| compound | space group | functional | result | lab value |
|---|---|---|---|---|
| TiPd6Au2 | Fmmm | DFT-r2SCAN | interband ε2 (0.5 eV) 54; interband ε2 (0.75 eV) 35; interband ε2 (1 eV) 37; interband ε2 (1.25 eV) 39; interband ε2 (1.5 eV) 39; interband ε2 (2 eV) 29 | - |
| B1 S1 Ta2 | P6$_{3}$/mmc, hexagonal | DFT-r2SCAN | plasma frequency 5.31 eV; rms Fermi velocity 7.32 ×10⁵ m/s; resistivity times mean free path 13.0 ×10⁻¹⁶ Ω m²; lowest plasma frequency 4.50 eV; highest plasma frequency 5.67 eV; resistivity times mean free path along best axis 11.4 ×10⁻¹⁶ Ω m² | - |
| Ca2YGaO | P4/mmm | DFT-r2SCAN | electrons per atom (filled shells, Y 4d) 1.9; band centre from the Fermi level (filled shells, Y 4d) -2.34 eV; electrons per atom (filled shells, Ga 4s) 1.4; band centre from the Fermi level (filled shells, Ga 4s) -5.91 eV; electrons per atom (filled shells, Ga 4p) 3.3; band centre from the Fermi level (filled shells, Ga 4p) -1.34 eV | - |
| Al1 Ga3 Ni3 Pd1 | R3, rhombohedral | DFT-r2SCAN | resistivity times mean free path along worst axis 22.0 ×10⁻¹⁶ Ω m² | - |
| Cl1 I4 Na5 | I4/mmm, tetragonal | r2SCAN+rVV10 | mean electron effective mass 0.33 m_e | - |
| Ga1 Ge1 K1 O4 | P31c, trigonal | DFT-HSE06 | theoretical band gap 5.1 eV | - |
| Cr6 F2 O32 Pb10 Si2 Zn1 | P$\bar{1}$, triclinic | DFT-r2SCAN | volume 15 Å³/atom | volume 14.85 Å³/atom (diffraction) |
| copper antimony diselenide (CuSbSe$_{2}$) | Pm, monoclinic | r2SCAN+rVV10 | elastic constant (C11) 33.6 GPa; elastic constant (C12) 28.3 GPa; elastic constant (C13) 21.5 GPa; elastic constant (C22) 96.4 GPa; elastic constant (C23) 30.4 GPa; elastic constant (C33) 74.2 GPa | - |
| TaP2 | C2/m | DFT-r2SCAN | mean Bader basin volume (Ta) 12.4 Å³; mean Bader basin volume (P) 17.7 Å³ | - |
| Au1 Mg3 Y4 | P4/mmm, tetragonal | DFT-r2SCAN | plasma frequency 3.29 eV; rms Fermi velocity 4.03 ×10⁵ m/s; resistivity times mean free path 19.6 ×10⁻¹⁶ Ω m²; lowest plasma frequency 3.16 eV; highest plasma frequency 3.35 eV; resistivity times mean free path along best axis 19.0 ×10⁻¹⁶ Ω m² | - |
| Au4 Bi1 Mn1 | P4/mmm, tetragonal | DFT-r2SCAN | formation energy -0.1 eV/atom | - |
| Bi1 Sn1 Ti6 | Pm$\bar{3}$, cubic | DFT-r2SCAN | permittivity at 633 nm (ε1) -1.1; permittivity at 633 nm (ε2) 23 | - |
| Al1 Mg1 Pt2 Sr2 | Ibam, orthorhombic | DFT-r2SCAN | electrons per atom (filled shells, Pt 5d) 9.4; band centre from the Fermi level (filled shells, Pt 5d) -3.35 eV; electrons per atom (filled shells, Al 3p) 2.3; band centre from the Fermi level (filled shells, Al 3p) -3.62 eV | - |
| La2 P4 Pt1 Rh3 | P$\bar{4}$m2, tetragonal | DFT-r2SCAN | mean Bader charge (La) 1.60 e; mean Bader charge (Rh) -0.34 e; mean Bader charge (Pt) -0.58 e; mean Bader charge (P) -0.40 e | - |
| Au1 Cu6 Ni1 | P4/mmm, tetragonal | DFT-r2SCAN | formation energy 0.0 eV/atom | - |
| Ge5As2Te8 | P-3m1 | HSE06 with spin–orbit coupling | mean electron effective mass 0.55 m_e | - |
| Au1 Ge2 La1 Mg1 | I$\bar{4}$m2, tetragonal | DFT-r2SCAN | permittivity at 633 nm (ε1) 7.4; permittivity at 633 nm (ε2) 18 | - |
| Al3 Fe8 Nb1 | P3m1, trigonal | DFT-r2SCAN | mean Bader charge (Nb) 0.93 e; mean Bader charge (Fe) -0.51 e; mean Bader charge (Al) 1.06 e | - |
| At1 La3 O7 | Cmcm, orthorhombic | DFT-HSE06 | theoretical least direct gap 2.99 eV; theoretical band gap with spin-orbit coupling 2.02 eV; theoretical least direct gap with spin-orbit coupling 2.18 eV | - |
| Br6 Ce1 Mn1 | P$\bar{3}$1m, trigonal | r2SCAN+U+rVV10 | effective density of valence states at 300 K 5.5e+20 per cm³; distance to the next valence band of its spin 0.00 eV; distance to the valence top of the other spin 0.21 eV | - |
| Li10PbSi2O10 | C2/m | DFT-r2SCAN | electron density of states mass 1.9 m_e; effective density of conduction states at 300 K 6.7e+19 per cm³; distance to the next conduction band 0.80 eV; hole mass 5.7 m_e; hole density of states mass 6.7 m_e; effective density of valence states at 300 K 4.3e+20 per cm³ | - |
| C6H18Cl2N2O4 | P1 | r2SCAN+rVV10 | hole mass (at 7° from b) 1.7 m_e; hole mass (at 15° from a) 13 m_e; hole mass (at 8° from the normal to the ab plane) 39 m_e | - |
| Ba2 O18 Pt7 | P$\bar{1}$, triclinic | DFT-r2SCAN | elastic constant (C24) -22.6 GPa; elastic constant (C25) -7.3 GPa; elastic constant (C26) -13.1 GPa; elastic constant (C34) -2.2 GPa; elastic constant (C35) -21.0 GPa; elastic constant (C36) 8.7 GPa | - |
| Ir3 Pt1 Si4 Zr2 | P$\bar{4}$m2, tetragonal | DFT-r2SCAN | electrons per atom (filled shells, Zr 4d) 3.0; band centre from the Fermi level (filled shells, Zr 4d) -2.53 eV; electrons per atom (filled shells, Ir 5d) 8.1; band centre from the Fermi level (filled shells, Ir 5d) -3.87 eV; electrons per atom (filled shells, Pt 5d) 8.9; band centre from the Fermi level (filled shells, Pt 5d) -5.02 eV | - |